DFT results

tetragonal NiCu2Ag [P4/mmm] was studied in WC, where its computed band-gap energy equals 0.00 eV.
Within r2SCAN, Rb6SbPTe8 [Amm2] is found to have a computed band-gap energy of 0.65 eV.
WMoC [I-4m2] (+1.6% uniaxial strain along [110]) was studied in revTPSS, where its computed band-gap energy equals 0.00 eV.
orthorhombic SbTaO4 [Pmn2_1] was studied in PBE0@PBE, where its computed band-gap energy equals 3.96 eV. Experiment gives SbTaO4 (Pna21) a band gap of 3.7 eV (powder, diffuse reflectance).
Within PBEsol, In4AlN5 [C2/m] (+1% biaxial strain in the (001) plane) is found to have a computed band-gap energy of 0.42 eV.
monoclinic Sn2OF2 [C2/m] was studied in GW (G₀W₀@PBE) (remark: doubtful: the k-points may have missed a band edge, or a crossing of bands), where its computed band-gap energy equals 3.62 eV.
cubic Bi [Pm-3m] (at 10 GPa) was studied in LAK, where its computed band-gap energy equals 0.00 eV. In the lab, Bi (phase not stated) shows a band gap of 0.8 eV (monolayer, planar honeycomb bonded to SiC(0001), topologically nontrivial gap).
Within GLLB-SC, HfTiO4 [Pc] (+1.2% uniaxial strain along [010]) is found to have a computed band-gap energy of 4.99 eV. Experiment gives HfTiO4 (orthorhombic, Pbcn) an optical gap of 3.42 eV (nanostructure, nanocrystalline sputtered film, allowed indirect transition, optical transmission).